## TaWS4, sheet
DFT (PBE) results
remark: without LO-TO splitting
ω_max(Γ): 396 cm-1

## ordered Cd0.5Zn0.5S0.5Se0.5 (P3m1), +2% biaxial strain in the (0001) plane, other dimensions held
Stillinger-Weber (force field) results
remark: without LO-TO splitting
ω_max(Γ): 407 cm-1

## W2GeSi3 (I41md)
MACE-MPA-0 (machine-learned potential) results
remark: without LO-TO splitting
ω_max(Γ): 385 cm-1

## BN (P-6m2), -2.4% biaxial strain in the (0001) plane
DFT-LDA results
remark: without LO-TO splitting
ω_max(Γ): 1531 cm-1
measured: unstrained BN (hexagonal, P63/mmc): highest zone-centre phonon = 1370 cm⁻¹ (Lorentz oscillator parameters from literature infrared data)

## BeCdZnSe3 (P3m1)
MACE-MPA-0 (machine-learned potential) results
remark: without LO-TO splitting
ω_max(Γ): 510 cm-1

## tetra-auricupride (CuAu)
DFT (r2SCAN) results
remark: without LO-TO splitting
ω_max(Γ): 191 cm-1

## Li5Sb (R32)
DFT (PBE) results
remark: without LO-TO splitting
ω_max(Γ): 372 cm-1

## ordered Mg0.4Zn0.6O (Cm)
SevenNet-l3i5 (machine-learned potential) results
remark: without LO-TO splitting
ω_max(Γ): 563 cm-1